SrMnHf2O6 (Pmc21) / r2SCAN+U / max. atomic moment 4.13 μ_B / saturation magnetization 0.00 T / energy advantage of parallel spin alignment over the best alternative arrangement -8 meV per magnetic atom
ordered Rb0.4K1.6O (I4/m) / hybrid DFT (HSE06) / theoretical energy gap 3.0 eV
BiCoO(AsO4) (P-1) / r2SCAN+U / magnetization M 0.0 μ_B/atom
Cs2SrMgBi2 (P2_1/m) / r2SCAN+rVV10 / E_f -0.7 eV atom⁻¹
Y2H5Cl (R3m) / r2SCAN+D4 / E_f -1.1 eV atom⁻¹
Li2GeO3 (P-1) / DFT (r2SCAN) / E_f -2.1 eV atom⁻¹
NaBaI3 (Cmcm) / DFT (r2SCAN) / E_f -1.8 eV atom⁻¹
RbCoGe2O6 (P-31m) / r2SCAN+rVV10 / K_0 82 GPa
monoclinic hafnium oxide (P2_1/c) / r2SCAN+rVV10 / E_f -3.9 eV atom⁻¹ [experiment: formation enthalpy -1144.7 kJ/mol, or -3.9547 eV/atom (monoclinic, 298 K)]
CsNaTe (P4/nmm) / DFT (PBE) / volume per atom 41 Å^3/atom
CsKCd2Cl6 (Fm-3m) / r2SCAN+rVV10 / volume per atom 28 Å^3/atom
ordered VBr2.5Cl0.5 (Fdd2), double counting: following, kelvin: 600 / PBEsol+DMFT at 600 K / proportion of states on the magnetic ions at that gap's poorer edge 81 %
KCuFe2O4 (P2_1) / DFT (r2SCAN) / max. atomic moment 3.45 μ_B / saturation magnetization 0.00 T / energy advantage of parallel spin alignment over the best alternative arrangement -463 meV per magnetic atom
GdPtZn2Ga2 (Cmcm) / r2SCAN+rVV10 / calculated density 9.77 g/cm^3 / crystal binding energy relative to isolated atoms 3.93 eV atom⁻¹ / density of states at the Fermi level 0.316 per eV per atom
niobium oxide dichloride (NbOCl2) (P2_1/c), gap: HSE06, wavelength: 589, thickness: 500 / r2SCAN+rVV10 with independent particles and HSE06's gap, at 589 nm / refractive index n (λ = 589 nm) 2.46 / double refraction for 589 nm light 0.689
C2N2Se3 (Pnma) / r2SCAN+D4 / calculated density 3.23 g/cm^3 / E_hull (compound itself excluded from the hull) 491 meV/atom
IrMoO4 (P2_1) / DFT (r2SCAN) / calculated density 8.92 g/cm^3 / E_hull (compound itself excluded from the hull) 123 meV/atom / crystal binding energy relative to isolated atoms 5.52 eV atom⁻¹
2H-tungsten ditelluride / r2SCAN+rVV10 / magnetization M 0.0 μ_B/atom
V4SiSb2 (I4/mcm) / DFT (PBE) / calculated density 6.92 g/cm^3 / E_hull (compound itself excluded from the hull) 16 meV/atom / crystal binding energy relative to isolated atoms 4.80 eV atom⁻¹ / density of states at the Fermi level 0.99 per eV per atom
RbScS2 (R-3m) / hybrid DFT (HSE06) / theoretical smallest valence-to-conduction band separation at the same k-point 3.68 eV
RbCoO2 (P42/m) / r2SCAN+U / volume per atom 17 Å^3/atom
Rb3Sc2CrO6 (R-3m) / DFT (r2SCAN) / E_f -2.6 eV atom⁻¹
tetragonal calcium titanate perovskite / r2SCANh / volume per atom 11 Å^3/atom [experiment: volume 11.76 Å³/atom (298 K, diffraction)]
YPt3Si2 (P6/mmm) / DFT (r2SCAN) / magnetization M 0.0 μ_B/atom